{"compound": "Sc4MgNi2Pd2", "space_group": "I4/mmm", "method": "BEEF-vdW", "formation energy from the elements [eV/atom]": -0.6}
{"compound": "tetragonal Cs₂YbI₂Br₂", "space_group": "#139", "system": "(105) slab", "method": "r2SCAN+rVV10", "remark": "may be polar", "surface energy σ [J m⁻²]": 0.3}
{"compound": "trigonal Ni₉S₁₀", "space_group": "#164", "method": "PBE", "formation energy from the elements [eV/atom]": -0.3}
{"compound": "marcasite-type RuP₂", "method": "r²SCAN", "magnetization M [Bohr magnetons per atom]": 0.0}
{"compound": "tetragonal Ir₃B₂", "space_group": "#139", "method": "LDA", "mean atomic volume [Å³ per atom]": 11}
{"compound": "tetragonal RbPd₂P₂", "space_group": "#123", "method": "r²SCAN", "mean atomic volume [Å³ per atom]": 23}
{"compound": "rhombohedral Sc₂S₃", "space_group": "#167", "system": "(011̄2) slab", "method": "r²SCAN", "E_vac − E_VBM (slab's XC functional) [eV]": 6.01, "electron affinity calculated with the slab's functional [eV]": 4.11}
{"compound": "hexagonal Os₄B₅", "space_group": "#194", "system": "H interstitial (Hᵢ)", "method": "r²SCAN", "Eb of one added H atom [eV]": -1.68, "partial atomic volume of a single added H atom [Å³]": 2.9}
{"compound": "Cu2Ta3PS4", "space_group": "P-6m2", "method": "LDA", "mean atomic volume [Å³ per atom]": 15}
{"compound": "rhombohedral ZnTiF₆", "space_group": "#148", "method": "r2SCAN+rVV10", "magnetization M [Bohr magnetons per atom]": 0.0}
{"compound": "tetragonal GdCoGa₅", "space_group": "#123", "method": "r²SCAN", "magnetization M [Bohr magnetons per atom]": 0.0}
{"compound": "cubic BaAuBi", "space_group": "#216", "system": "(110) slab", "method": "r²SCAN", "ionization potential [eV]": 3.4}
{"compound": "rhombohedral KLiY₂O₄", "space_group": "#166", "method": "r²SCAN", "mean atomic volume [Å³ per atom]": 14}
{"compound": "tetragonal LiThSnSb", "space_group": "#129", "system": "(102) slab", "method": "PET-MAD", "ETS for NH₃ dissociation (relaxed and evaluated with an ML potential) [eV]": -0.54, "E_ads(NH₃, molecular) (MLIP energies and geometries) [eV]": -1.07, "NH₃ dissociation final-state energy EFS (adjacent fragments, ML potential energies and geometries) [eV]": -2.10}
{"compound": "BaCaSiS4", "space_group": "Pnma", "method": "PBEsol", "density [g/cm³]": 3.07}
{"compound": "threefold vacancy in HfO2, 3 nm on 1.6 nm of SiO2 with a dipole of −0.2 V", "method": "VASP (PBEsol, Makov-Payne)", "binding energy (BE) [eV]": 0.000, "threshold drift as log₁₀(ΔVTH/1 mV)": 1.36, "common logarithm of the gate leakage in amperes per square centimeter": -3.27, "base-10 logarithm of the telegraph noise in µV": 3.11}
{"compound": "rhombohedral K₂CaSb₄O₁₂", "space_group": "#148", "method": "r²SCAN", "formation energy from the elements [eV/atom]": -1.9}
{"compound": "MgHgP2O7", "space_group": "C2", "method": "r²SCAN", "formation energy from the elements [eV/atom]": -2.2}
{"compound": "Pt5Si2", "space_group": "C2/c", "system": "(311) surface", "method": "r²SCAN", "surface energy σ [J m⁻²]": 1.5}
{"compound": "trigonal ordered AlTe₀.₅Se₀.₅", "space_group": "#164", "method": "HSE06", "calculated Eg^dir [eV]": 2.20}
{"compound": "TiC electrode on a dielectric bilayer of 1.8 nm HfO₂ and 0.74 nm SiO₂ with 1 aluminum, 2 nitrogen and 4 hafnium atoms in the capping, oxygen and contact planes respectively", "method": "PBEsol", "work of separation [J m⁻²]": 8.02}
{"compound": "monoclinic CaPbHg₆Cl₁₈", "space_group": "#5", "method": "HSE06+D3", "calculated E_gap [eV]": 2.5}
{"compound": "tetragonal Bi₂OS₂", "space_group": "#129", "method": "r2SCAN+rVV10", "calculated E_gap [eV]": 1.1, "expt.": "optical gap = 0.99 eV (from a Tauc plot that assumes a direct transition, at an unstated temperature, by diffuse reflectance, on a powder)"}
{"compound": "monoclinic Pr₂FeCoSi₆", "space_group": "#8", "method": "r²SCAN", "mean atomic volume [Å³ per atom]": 16}
{"compound": "half-Heusler MgCuSb", "method": "r²SCAN", "magnetization M [Bohr magnetons per atom]": 0.0}
{"compound": "anti-K2NiF4-type Ca₄Bi₂O", "method": "r2SCAN+rVV10", "formation energy from the elements [eV/atom]": -1.8}
{"compound": "orthorhombic Ba₅Nb₂O₁₀", "space_group": "#36", "method": "r²SCAN", "density [g/cm³]": 5.88, "atomization energy per atom [eV/atom]": 6.12}
{"compound": "Hf3P2", "space_group": "Pnma", "system": "(301) surface", "method": "r²SCAN", "surface energy σ [J m⁻²]": 1.9}
{"compound": "⅓ CF3 + ⅓ H + ⅓ N on diamond (111) at −2.5% strain", "method": "Our DFT code (LDA)", "E_grafting [eV per site]": 0.568, "IE [eV]": 5.88, "electron affinity energy [eV]": 1.74}
{"compound": "Ac3SbSe3", "space_group": "Pnma", "method": "r2SCAN+rVV10", "formation energy from the elements [eV/atom]": -2.0}
{"compound": "tetragonal CsCaAl₆Ge₂", "space_group": "#123", "system": "(001) slab", "method": "PBE", "surface energy σ [J m⁻²]": 0.2}
{"compound": "trigonal Ba₂TeI₂", "space_group": "#164", "method": "r2SCAN+rVV10", "density [g/cm³]": 4.61, "energy above the convex hull of competing phases [meV/atom]": 61, "atomization energy per atom [eV/atom]": 4.01}